DFT results

HSE06 predicts that VThO<sub>3</sub>N in C2/m, No. 12 has a formation energy per atom of -2.77 eV/atom.
r2SCAN+rVV10 predicts that PtSb2S4 in C2/m has a formation energy per atom of -0.30 eV/atom.
HSE06 gives marcasite lithium superoxide in Pnnm, No. 58 a formation energy per atom of -0.89 eV/atom.
r²SCAN gives Tc<sub>2</sub>Mo<sub>2</sub>SrO<sub>8</sub> in P1, No. 1 (NSP calculation) a formation energy per atom of -2.08 eV/atom.
r²SCAN predicts that FeNb<sub>2</sub> in P4<sub>2</sub>/mnm, No. 136 has a formation energy per atom of 0.01 eV/atom.
HSE06 predicts that BeAlO<sub>5</sub>P in Pnma, No. 62 has a formation energy per atom of -2.75 eV/atom.
r2SCAN+rVV10 gives Ni<sub>2</sub>La<sub>2</sub>Se<sub>5</sub> in Pnma, No. 62 a formation energy per atom of -1.41 eV/atom.
r²SCAN gives NiNa<sub>2</sub>Br<sub>4</sub> in Pbam, No. 55 a formation energy per atom of -1.28 eV/atom.
r2SCAN+rVV10 predicts that SiSb<sub>4</sub> in P-3m1, No. 164 has a formation energy per atom of 0.06 eV/atom.
r²SCAN predicts that MnRbTe<sub>2</sub> in I-4m2, No. 119 has a formation energy per atom of -0.75 eV/atom.
r2SCAN+rVV10 gives ClO<sub>3</sub>Sc<sub>4</sub>Ge<sub>4</sub>F<sub>27</sub> in P1, No. 1 a formation energy per atom of -2.98 eV/atom.
r2SCAN+U predicts that Ni2TiSiO6 in Pna21 has a formation energy per atom of -2.39 eV/atom.
r2SCAN+rVV10 predicts that Mg5N2Te2 in Imma has a formation energy per atom of -0.86 eV/atom.
r²SCAN predicts that Y2HfO5 in P-1 has a formation energy per atom of -3.80 eV/atom.
r²SCAN predicts that ScSbO<sub>4</sub> in I4<sub>1</sub>md, No. 109 has a formation energy per atom of -2.53 eV/atom.
r²SCAN gives NiCo<sub>5</sub> in P-62m, No. 189 a formation energy per atom of 0.01 eV/atom.
r²SCAN gives KAl2Bi in Cmcm (no spin) a formation energy per atom of -0.11 eV/atom.
r²SCAN predicts that Sn2C in Pmma has a formation energy per atom of 0.15 eV/atom.
r2SCAN+rVV10 predicts that MoP<sub>4</sub> (molybdenum tetraphosphide) in C2/c, No. 15 (NSP calculation) has a formation energy per atom of -0.41 eV/atom.
r²SCAN predicts that SnTi<sub>3</sub>Ho in P-3, No. 147 has a formation energy per atom of -0.07 eV/atom.
r2SCAN+rVV10 gives Ru2InSb5 in Pc a formation energy per atom of -0.21 eV/atom.
When LaCoO3 (R-3c) is measured, the formation enthalpy is -1232 kJ/mol (powder, 298.15 K, acid solution calorimetry). r2SCAN+U predicts that LaCoO<sub>3</sub> (lanthanum cobaltite) in C2/c, No. 15 has a formation energy per atom of -2.54 eV/atom.
In the lab, Rh2O3 (phase not stated) shows a formation enthalpy of -91.5 kcal/mol, or -0.794 eV/atom (298 K). r²SCAN gives Rh2O3 in R-3c a formation energy per atom of -0.89 eV/atom.
r2SCAN+rVV10 gives Bi (bismuth) in P-3m1, No. 164 a formation energy per atom of 0.06 eV/atom.